First-principles data

[LDA] Sn2PtS2Se4 (space group P3m1): theoretical VBM–CBM gap = 0.00 eV
[DD-RSH-CAM] Lu3Cu2AgO6 (space group C2/m): theoretical VBM–CBM gap = 4.51 eV
[PBEsol+DMFT] AlRuAs (space group P4/nmm): theoretical VBM–CBM gap = 0.00 eV
[GW (G₀W₀@r2SCAN)] fluorite-type strontium chloride, -2.4% axial strain in the [110] direction: theoretical VBM–CBM gap = 7.87 eV [measured: unstrained SrCl2 (Fm-3m): band gap = 7.5 eV (Cl K and L2)]
[HSE06] Na₂Ca₂AsP (space group P4̄m2): theoretical VBM–CBM gap = 2.35 eV
[HSE06] MgVRu₂ (space group P4/mmm): theoretical VBM–CBM gap = 0.00 eV
[HISS] GaIn₄P₂As₃ (space group Imm2), under biaxial strain of +3% in the (001) plane, other dimensions fixed: theoretical VBM–CBM gap = 0.91 eV
[HSE06] AgMnInTe₃ (space group P1), ε_biax = -3% in the (100) plane: theoretical VBM–CBM gap = 1.30 eV
[HSE06] Cs2LiTlCl6 (space group Fm-3m), +1.5% biaxial strain in the (001) plane: theoretical VBM–CBM gap = 2.82 eV
[r2SCAN] thallium tetrafluoroaluminate (TlAlF₄) (space group P4/mmm): theoretical VBM–CBM gap = 4.75 eV
[WC] ZrSc₂Al₉ (space group P3̄m1): theoretical VBM–CBM gap = 0.00 eV
[r2SCAN] BaPb₂S₃ (space group Immm): theoretical VBM–CBM gap = 1.93 eV
[r2SCAN] InGaAl2N4 (space group R-3m), -2% uniaxial strain along [0001]: theoretical VBM–CBM gap = 2.79 eV
[WC] RbAg₂CuS₂ (space group I4/mmm), lattice parameters set to RbNa₂CuS₂ values (remark: doubtful: the gap is so narrow that the bands may be crossed or inverted): theoretical VBM–CBM gap = 0.09 eV
[evGW@r2SCAN] CuGeF₆ (space group P1̄), ε_biax = -1.5% in the (001) plane: theoretical VBM–CBM gap = 9.45 eV
[r2SCAN+rVV10] SiBiS₃ (space group P3̄1m): theoretical VBM–CBM gap = 0.97 eV